Calculated properties

LaRuGe (P21/c) by DFT-r2SCAN => density 7.97 g/cm³, energy above competing phases 77 meV/atom, cohesive energy 5.37 eV/atom, states at Fermi level 0.36 per eV per atom
NaGdOs3Si3 (P4/nmm) by DFT-r2SCAN => volume 17.9 Å³/atom
monoclinic AgAlMgTe₄Zn (Pc) by r²SCAN+rVV10 => bulk modulus 47 GPa
orthorhombic dipotassium hydrogen cyanurate (Cmcm) by DFT-HSE06 => computed band gap 5.89 eV; vs experiment: optical gap = 4.94 eV (UV absorption cut-off edge)